Computed values

Sn₂Si₄C₅Ge (P3m1, #156), (101̄0)-plane biaxial strain: +3.6% | DFT-r2SCAN | density of states within about 0.4 eV of the Fermi energy 0.126 states/eV per atom | strain energy 37.28 meV/atom | half-trace of the in-plane stress tensor (compression negative) 11.25 GPa
Zn₂PBr (P6̄m2, #187) | DFT (LDA) | density of states within about 0.2 eV of the Fermi energy 0.147 states/eV per atom | ⟨vF⟩ 3.491 10⁵ m/s | single-crystal elastic constant C11 75.00 GPa | single-crystal elastic constant C12 81.82 GPa | single-crystal elastic constant C13 35.03 GPa | single-crystal elastic constant C33 123.4 GPa
NiI₂, isolated sheet | PW91+U | CBM depth below vacuum 4.4 eV
Ga₄PbSi (R3m, #160), -1% uniaxial strain parallel to [0001] | DFT-PBEsol | V/N 21 Å3/atom
CaB₆ (Pm3̄m, #221), -1.5% uniaxial strain parallel to [001] | DFT-r2SCAN | density ρ 2.493 g/cm³ | mean nearest-neighbour distance 1.855 Å | minimum distance from B to its nearest neighbors 1.640 Å | distance from boron to the furthest atom in its first coordination sphere 1.747 Å | mean strain normal to the load axis 0.016 %; vs experiment: unstrained CaB6 (cubic, Pm-3m): density 2.49 g/cm³
hexagonal close-packed Ni | MACE-MPA-0 (machine-learned potential) (remark: without LO-TO splitting) | highest optical phonon frequency at Γ 284 1/cm
AlB₃N₄ (R3m, #160) | DFT-PBE (remark: without LO-TO splitting) | highest optical phonon frequency at Γ 1203 1/cm
Mn₃Co₂Pt₅ (P2/m, #10), +2.25% shear, axes [001] and [010] | DFT-PBE | calculated VBM–CBM gap 0.0 eV
Pd3Pt5 (I4/mmm), on the lattice of Ni5Pd3 | DFT (LDA) | density of states within about 0.2 eV of the Fermi energy 1.416 states/eV per atom
TaCo₂ (Fd3̄m, #227) | PET-OMat-S (machine-learned potential) | V/N 13 Å3/atom; vs experiment: volume 12.59 Å³/atom (diffraction)
BaSiN₂ (P3m1, #156) | PBE+D3(BJ) | density ρ 5.123 g/cm³ | mean nearest-neighbour distance 1.926 Å | lattice constant a 3.302 Å | c lattice constant 6.639 Å | average distance from the Ba site to its 3 nearest neighbors 2.399 Å
H2ZnO2, sheet | DFT-PBE | E_vac − E_VBM 3.8 eV
HfTi₃Si₄ (Pm, #6) | DFT-PBEsol | density of states within about 0.2 eV of the Fermi energy 0.300 states/eV per atom
InTe (R3m, #160), same cell size and shape as InSe | optB88-vdW | single-crystal elastic constant C44 16.71 GPa | isotropic Poisson ratio (VRH) 0.360
HfSnO4 (Pmma), -3% biaxial strain in the (100) plane | DFT-PBEsol | CBM effective mass 0.80 m_e
Cd₂SnGeO₆ (R3, #146) | DFT-PBEsol | lowest zone-centre optic mode frequency (negative when imaginary) 77.16 1/cm
Pb₂RuSnO₆ (P4/mmm, #123) | CHGNet 0.3.0 (machine-learned potential) | V/N 14 Å3/atom
Fe₅Co₆Pt₂Cu (P4mm, #99) | EAM (force field) | V/N 12 Å3/atom
Y2AlGaN4 (R3m) | DFT-PBEsol | ΔEf -1.1 eV atom⁻¹
chalcopyrite CuInTe₂ | revPBE+D3(BJ) | V/N 30 Å3/atom; vs experiment: volume 29.33 Å³/atom (diffraction)
Bi₂Te₂Se, isolated sheet, ε_biax = +0.8% in plane | PET-MAD-S 1.6 (machine-learned potential) | strain energy 0.827 meV/atom | mean normal membrane stress (tension positive) 0.501 N/m
hexagonal La2O3 (P-3m1), -2.4% biaxial strain in the (0001) plane | DFT-PBE | lowest zone-centre optic mode frequency (negative when imaginary) 98.40 1/cm
V4CN3 (Cmmm) | DFT-PBE | Debye characteristic temperature from elastic data 833.5 K
GaN, -2% uniaxial strain parallel to [0001] | PET-OMAD-S (machine-learned potential) | strain energy 4.811 meV/atom | σ (uniaxial, tension positive) -6.766 GPa
Sn₇CdO₈ (Cm, #8) | rev-vdW-DF2 | ΔEf -1.3 eV atom⁻¹
In₃GaSe₂S₂ (P3m1, #156), (0001)-plane biaxial strain: -2.4% | PBE+D3(BJ) | strain perpendicular to the (0001) plane 1.422 %
AlNbAs₂Br₂, isolated sheet, ε_biax = -0.8% in plane | DFT-PBE (remark: doubtful) | E_vac − E_VBM 5.3 eV
Fe₂PtNi₅ (P4/mmm, #123), +0.5% uniaxial strain parallel to [001] | DFT-PBEsol | V/N 11 Å3/atom
Ge₂SiC (P3m1, #156), under 0.5 GPa | rev-vdW-DF2 | ΔV/V0 -0.896 %
Fe₂Pt₃PdNi₂ (Pmm2, #25) | DFT-r2SCAN | calculated VBM–CBM gap 0.0 eV
Zr₃SiO₄ (Imm2, #44) | DFT-PBEsol | density of states within about 0.2 eV of the Fermi energy 0.342 states/eV per atom
CuO (P6₃mc, #186) | DFT-r2SCAN | V/N 11 Å3/atom; vs experiment: CuO (C2/c): volume 10.11 Å³/atom (diffraction)